Compound; Symmetry; Method; Shear modulus [GPa]; Young's modulus [GPa]; measured
ScTi2N3; Immm; DFT (r2SCAN); 190; 461; -
lithium strontium orthosilicate; I-42m; DFT (r2SCAN); 56.3; 142; -
C18S2F10; P-1; r²SCAN+D4; 6; 15; -
Sc3MgCo2; R-3m; DFT (r2SCAN); 36; 92; -
Sb2O3; Fd-3m; DFT (r2SCAN); 14; 33; -
NaScSi2O6; C2/c; DFT (r2SCAN); 64; 162; -
stannite-type silver zinc tin sulfide; -; r²SCAN+rVV10; 17; 46; -
zinc-blende gallium arsenide; F-43m; DFT (r2SCAN); 48; 117; shear modulus 46.6 GPa, Young's modulus 119 GPa (single crystal)
Zr3NbC4; R-3m; DFT (r2SCAN); 187; 449; -
florenskyite (TiFeP); -; DFT (r2SCAN); 111; 273; -
Zn2In2O5; R3m; DFT (r2SCAN); 48; 130; -
AgAu; R-3m; DFT (r2SCAN); 27; 75; -
lithium orthoborate; P21/c; r²SCAN+rVV10; 46; 116; -
Er2Tc3Os; P63/mmc; DFT (r2SCAN); 35; 100; -
Cu6FeO8; Fm-3m; r²SCAN+U; 39; 108; -
V2Mo2C3; C2/m; DFT (r2SCAN); 166; 409; -
orthorhombic nickel germanide; Pnma; DFT (r2SCAN); 71; 184; -
RbDy2CuSe4; Cmcm; DFT (r2SCAN); 29; 72; -
La3PN5; I4/mcm; r²SCAN+rVV10; 61; 160; -
Na2ZnSi2O6; Fdd2; DFT (r2SCAN); 36; 91; -
Mn6Si2B; P-62m; DFT (r2SCAN); 104; 247; -
Bi2O2(SO4); C2/c; DFT (r2SCAN); 40; 106; -
BaV10O15; Cmce; r²SCAN+U; 91.2; 233; -
Ga4Al2O9; P-3c1; DFT (r2SCAN); 119; 308; -
La2Zn2Cl; R-3m; DFT (r2SCAN); 31; 77; -
NaAsF6; Fm-3m; DFT (r2SCAN); 11; 28; -
lithium hexafluoroiridate(IV); P-31m; DFT (r2SCAN); 37; 95; -
ThFeSi3; I4mm; DFT (r2SCAN); 79.3; 199; -
Sb2Se2S; R-3m; r²SCAN+rVV10; 23; 56; -
Al2CTe; I-42d; r²SCAN+rVV10; 60; 148; -
T2-phase Ta5GeB2; -; DFT (r2SCAN); 168; 412; -
Ni2InGe; P21/m; r²SCAN+rVV10; 51; 135; -